Calculated properties

- HfNi6Si4 (space group P-6m2): r2SCAN meta-GGA formation energy per atom -0.64 eV per atom
- RbKPdH2 (space group I4mm): r2SCAN meta-GGA r2SCAN band gap before spin-orbit correction 1.27 eV
- AgCu2TeO6 (space group C2/c): r2SCAN meta-GGA pressure coefficient of the band gap dE_g/dP 22.1 meV/GPa, calculated dE_g/d ln V -1.64 eV, calculated volume deformation potential of the minimum direct band gap -0.62 eV, log-log slope of magnetic moment versus volume 0.43, K 74.4 GPa
- MgGa (space group Pmma): r2SCAN meta-GGA 450 nm reflectance 69 %, 550 nm reflectance 84 %, 633 nm reflectance 84 %, 650 nm reflectance 86 %
- Hf2AsS2 (space group R-3m): r2SCAN+rVV10 V/N 21.3 Å3/atom
- MgGe2O5 (space group C2/c): r2SCAN meta-GGA hole effective mass at 18° from the c* axis 1.5 m_e, effective hole mass parallel to b 6.6 m_e, hole band mass in a direction inclined at 18° to [100] 6.6 m_e
- BaGa2As2 (space group P2/m): r2SCAN+rVV10 ⟨V_Bader⟩(Ba) 27.5 Å3, ⟨V_Bader⟩(Ga) 19.1 Å3, ⟨V_Bader⟩(As) 31.2 Å3
- NbV2Al (space group P4/mmm): r2SCAN meta-GGA imaginary dielectric function ε2 (interband only) at 0.5 eV 18, imaginary dielectric function ε2 (interband only) at 0.75 eV 26, imaginary dielectric function ε2 (interband only) at 1 eV 37, imaginary dielectric function ε2 (interband only) at 1.25 eV 30, imaginary dielectric function ε2 (interband only) at 1.5 eV 29, imaginary dielectric function ε2 (interband only) at 2 eV 28
- Ca2Ir3PtGe4 (space group P-4m2): r2SCAN meta-GGA imaginary dielectric function ε2 (interband only) at 0.5 eV 52, imaginary dielectric function ε2 (interband only) at 0.75 eV 63, imaginary dielectric function ε2 (interband only) at 1 eV 43, imaginary dielectric function ε2 (interband only) at 1.25 eV 39, imaginary dielectric function ε2 (interband only) at 1.5 eV 31, imaginary dielectric function ε2 (interband only) at 2 eV 11
- BaPtSi3 (space group I4mm): r2SCAN meta-GGA calculated VBM–CBM gap 0.00 eV; vs measured: band gap = 0 eV (a metal, no gap)
- HfTiMn (space group Imma): r2SCAN meta-GGA bandwidth of spin-wave excitations 189 meV
- PbVSbO6 (space group P312): r2SCAN meta-GGA ab-plane hole mass 0.87 m_e, m*h,∥c 0.50 m_e